DFT results

As measured, TaSi2 (P6422) has a volume of 14.47 Å³/atom (diffraction). At the MACE-MPA-0 (machine-learned potential) level, C40 tantalum disilicide shows an atomic volume of 14.5 Å3/atom.
According to PET-OMat-S+D3(BJ) (machine-learned potential), HgPbSe2 (space group No. 187) has an atomic volume of 33.9 Å3/atom.
According to DFT (PBE), B3As2Sb (space group No. 156) (-0.8% uniaxial deformation along [0001]) has an atomic volume of 15.3 Å3/atom.
At the PET-OMat-S (machine-learned potential) level, pyrochlore lanthanum hafnate (space group No. 227) shows an atomic volume of 14.3 Å3/atom.
When BePd (Pm-3m) is measured, the volume is 11.13 Å³/atom (diffraction). According to DFT (PBE), B2 BePd (space group Pm-3m) has an atomic volume of 11.3 Å3/atom.
Measurements on Sb2Te3 (R-3m) find a volume of 31.97 Å³/atom (302 K, diffraction). At the vdW-DF2 level, antimony telluride (Sb2Te3) (space group No. 166) shows an atomic volume of 38.9 Å3/atom.
According to DFT (PBE), TaNb4CN4 (space group Amm2) (at 4 GPa) has an atomic volume of 10.9 Å3/atom.
According to r2SCAN+D4, BiBr (space group C2/m) has an atomic volume of 35.3 Å3/atom.
According to SevenNet-l3i5 (machine-learned potential), HfTi2PbO6 (space group No. 155) has an atomic volume of 12.0 Å3/atom.
According to WC, GaAl3N4 (space group P3m1) (-1.6% uniaxial strain along [0001]) has an atomic volume of 10.7 Å3/atom.
According to PET-OMAD-S (machine-learned potential), ZrTiSiGe (space group Pm) (-1.5% biaxial strain in the (001) plane) has an atomic volume of 16.2 Å3/atom.
As measured, Pd2MnSb (Fm-3m) has a volume of 16.48 Å³/atom (diffraction). According to DFT (PBEsol), Heusler Pd2MnSb has an atomic volume of 16.1 Å3/atom.